Simulation summary

La5Zn4In (space group P4/mmm, #123) / DFT (r2SCAN) / ΔHf -0.39 eV atom⁻¹
LaHfCu (space group P4/nmm) / DFT (r2SCAN) / ΔHf -0.07 eV atom⁻¹
Bi2CuVO7 (space group P-1, #2) / r2SCAN+U / ΔHf -1.52 eV atom⁻¹
Na3Np2MoN6 (space group C2/m, #12) / DFT (r2SCAN) / ΔHf -0.91 eV atom⁻¹
thulium orthophosphate (space group I41/amd, #141) / DFT (r2SCAN) / ΔHf -3.35 eV atom⁻¹; vs experimental value: formation enthalpy -1965 kJ/mol (powder, 298.15 K, oxide-melt solution calorimetry)
Li3DySb2 (space group P-3m1, #164) / DFT (r2SCAN) / ΔHf -0.97 eV atom⁻¹
Mg2FeNbO6 (space group R3, #146) / r2SCAN+U / ΔHf -2.71 eV atom⁻¹
BaNdZn3GaO7 (space group P63mc, #186) / DFT (r2SCAN) / ΔHf -2.35 eV atom⁻¹
La7Pt2Te2 (space group Imm2, #44) / DFT (r2SCAN) / ΔHf -1.12 eV atom⁻¹
BaAu10Sb (space group Pmmm, #47) / DFT (r2SCAN) / ΔHf -0.19 eV atom⁻¹
BaCuO2Br (space group Cmcm, #63) / DFT (r2SCAN) / ΔHf -1.81 eV atom⁻¹
Sc3RuRh2Ga3 (space group P-62m, #189) / DFT (r2SCAN) / ΔHf -0.82 eV atom⁻¹